Calculated properties

r2SCAN run on NiAl31O48 [P1] finished: density = 4.05 g/cc, decomposition energy (negative if stable) = 7 meV atom⁻¹, cohesive energy E_c = 6.39 eV/atom
r2SCAN run on D019 Ti3Ga (30-31) surface finished: work function Φ = 4.09 eV
r2SCAN run on calcium metagermanate [C2/c] finished: bulk modulus K = 77 GPa; vs experimental value: CaGeO3 (perovskite): bulk modulus = 198 GPa (adiabatic aggregate value)
HSE06 run on Cu2ZnIn2S5 [Cm] finished: calculated VBM–CBM gap = 1.17 eV
r2SCAN run on lanthanum sulfide bromide (121) surface [Pbca] finished: γ_surf = 0.40 J/m²
r2SCAN run on Mg2RhIn5 (130) surface [Cmcm] finished: γ_surf = 0.59 J/m²
r2SCAN run on HgTi(BO3)2 [R-3] finished: shear modulus μ = 43 GPa, modulus of elasticity = 118 GPa
r2SCAN+U run on SnVO4 (100) surface [I4_1md], on: cation (remark: with the H2O split) finished: E_ad of H2O on a metal(loid) cation = -1.30 eV, cation-site adsorption energy of H2O relative to that of NH3 = 0.03 eV
r2SCAN+rVV10 run on K2Pb3(CO3)3F2 [P6_3/mmc] finished: calculated VBM–CBM gap = 3.88 eV; vs experimental value: optical gap = 4.32 eV (powder, UV-vis diffuse reflectance)
r2SCAN run on Pd12PtCu6 [R-3] finished: E_f = -0.07 eV/atom
r2SCAN+rVV10 run on KIn4 [I4/mmm] finished: volume per atom = 29.3 Å³ per atom
r2SCAN run on Ni7PdSi8 (110) surface [P-1], spin-unpolarized finished: γ_surf = 1.85 J/m²
r2SCAN+rVV10 run on TlPb15Se16 [Im-3m] finished: volume per atom = 28.8 Å³ per atom
r2SCAN+U run on MgZn7Ni8O16 [R-3m] finished: shear modulus μ = 90 GPa, modulus of elasticity = 234 GPa
r2SCAN+rVV10 run on Pd4Al [P2_13] finished: elongation ratio of the Wulff shape = 1, Wulff shape flatness = 1, average surface energy γ_avg of the Wulff particle = 1.97 J/m², E_f of a 5 nm nanoparticle = -0.296 eV/atom, sphericity (Wulff construction) = 0.99
r2SCAN+U run on Na4Mn2Si3O10 [C2/c] finished: bulk modulus K = 82 GPa
r2SCAN+rVV10 run on Zr3Ga3Al [C2/m] finished: E_f = -0.69 eV/atom
r2SCAN run on ordered Hf0.5Zr13.5Te13 [Amm2] finished: E_f = -0.95 eV/atom
the study of a defect (r2SCAN, against HSE06's band edges) run on ordered Hg0.75Cd0.25Se [Pmn2_1], interstitial mercury finished: mid-gap defect formation energy in the most favourable chemical-potential limit = -0.29 eV, interstitial E_f at E_F = E_g/2 (elemental chemical potential) = -0.29 eV
r2SCAN+U run on FeVMoO7 [P-1] finished: density = 3.63 g/cc, decomposition energy (negative if stable) = 7 meV atom⁻¹
r2SCAN run on fresnoite (Ba2TiSi2O8) finished: magnetic moment per atom = 0.00 μ_B/atom
the study of adsorption in HSE06+D4 (starting from r2SCAN's structures) run on YMoO3 (121) surface [Pnma] finished: adsorption energy E_ads of H2O calculated using HSE06 with the D4 dispersion correction = -1.50 eV, adsorption energy E_ads of NH3 calculated using HSE06 with the D4 dispersion correction = -1.72 eV, ΔE_ad(H2O) − ΔE_ad(NH3) from D4-corrected HSE06 = 0.22 eV
r2SCAN run on BiIn2O5 [C2/c] finished: density = 7.62 g/cc, decomposition energy (negative if stable) = 107 meV atom⁻¹, cohesive energy E_c = 4.13 eV/atom, total DOS at the Fermi energy = 0.31 per eV per atom
r2SCAN run on PrGeSi [Imma], (103) surface finished: γ_surf = 0.70 J/m²